Simulation summary

Within r2SCAN meta-GGA, RuLa2LiO6 (P21/c) (remark: not the ground state) is found to have a largest spin moment on one atom of 1.581 μB. Measurements on it find an ordered moment of 2.2 μB (powder, for Ru, neutron diffraction).
Within TPSS, Ba2SnPbO6 (Cmmm) (on the lattice of Ba2SnTiO6) is found to have a calculated smallest direct gap of 1.195 eV.
Fe4TaNd (P-3m1) was studied in DFT (PBE), where its lattice constant a equals 4.986 Å and its lattice constant c equals 8.389 Å.
Pb3GeO4 (Cm) was studied in rev-vdW-DF2, where its formation energy equals -1.21 eV per atom.
SnFeLiO4 (I-4m2) was studied in DFT (PBE), where its largest spin moment on one atom equals 3.754 μB.
ordered In1.5Al0.5NP (Cmm2) was studied in r2SCAN meta-GGA (remark: doubtful), where its density of states within about 0.2 eV of the Fermi level equals 0.039 states/eV per atom.
Within DFT-LDA, ordered In0.5Ga0.5N (P-4m2) (uniaxial strain ∥ [001]: +1.5%) (remark: without LO-TO splitting) is found to have a highest zone-center phonon frequency of 632 cm⁻¹.
Within DFT (PBEsol), ordered PbMnP0.25As0.75 (Pmm2) is found to have a formation energy of -0.05 eV per atom.
In4PAs3 (Pmm2) was studied in DFT (PBE), where its volume equals 28.8 Å³ per atom.
Ru2SrPbO6 (Fm-3m) was studied in BLYP, where its net magnetic moment equals 0.34 μB per atom.
Within DFT-LDA, Ni3Fe (Pmmn) (remark: doubtful: it includes the strain energy of another functional's geometry) is found to have a formation energy of 0.00 eV per atom.
Within DFT (PBE), W4MoN5 (Amm2) (+2% uniaxial strain along [010]) is found to have a density of states within about 0.2 eV of the Fermi level of 0.542 states/eV per atom, an energy relative to the unstrained cell of 6.461 meV/atom and a uniaxial stress, positive in tension of 9.928 GPa.